We ran r2SCAN on Ca₂PPt₈ (Amm2) and found that its average volume per atom is 18 Å^3/atom.

Experimentally, TlF3 (Pnma) has a volume of 12.40 Å³/atom (diffraction). We ran r2SCAN on TlF3 (Pnma) and found that its average volume per atom is 13 Å^3/atom.

We ran r2SCAN on C₄Sc₂Zr₃ (C2/m) and found that its average volume per atom is 15 Å^3/atom.

When AlLu₃O₆ (R3̄) is calculated with r²SCAN+rVV10, the average volume per atom is 12 Å^3/atom.